When M'-YTaO4 in P2/c is calculated with r2SCAN meta-GGA, the ⟨d⟩ from the Y site to its 6 NNs is 2.320 Å. We ran HSE06+BSE on β-MgMoO4 in C2/m (+1.5% uniaxial strain along [100]) and found that its binding energy of the first direct exciton is 2.332 eV, its lowest dipole-allowed exciton energy is 4.317 eV and its n(589 nm) with excitonic effects is 1.920. In the lab, unstrained MgMoO4 (C2/m) shows a refractive index of 1.83 (powder, at 589 nm, middle principal value, grain immersion in white light). We ran PET-MAD-S 1.6 (machine-learned potential) on AlAsSSe3 in P1 (+0.8% uniaxial strain along [010]) and found that its energy relative to the unstrained structure is 0.103 meV/atom and its σ_uniaxial (tensile > 0) is 0.159 GPa. When Co4 Ni1 Pt3 in Pm is calculated with DFT (PBEsol), the ⟨d⟩ from the Pt site to its 12 NNs is 2.634 Å. When FePd2Ni5 in I4/mmm (at 1.5 GPa) is calculated with DFT (PBEsol), the spectral reflectance at 589 nm is 73.54 %, the optical constant n at 589 nm is 1.955, the optical constant k at λ = 589 nm is 4.563, the optical constant n at 193 nm is 1.100 and the optical constant k at λ = 193 nm is 1.817. We ran HSE12 on Cd2 Ga1 Na1 O4 in I-42m and found that its calculated smallest valence-to-conduction band gap at the same k-point is 2.948 eV. We ran revPBE0 on As3 Ba1 in P2_1/c and found that its onset of the high-absorption region (α ≥ 10/μm) is 2.636 eV, its spectral reflectance at 589 nm is 30.11 %, its optical constant n at 589 nm is 3.432, its optical constant k at λ = 589 nm is 0.000, its optical constant n at 193 nm is 2.223 and its optical constant k at λ = 193 nm is 2.347. We ran PBEsol+SOC on Mn2FeNi2CoAl2 in P-4m2 and found that its density of states within about 0.2 eV of the Fermi energy is 0.573 states/eV per atom, its largest on-site spin moment is 2.910 μ_B and its largest magnitude of the atomic orbital moment μL is 0.037 μ_B.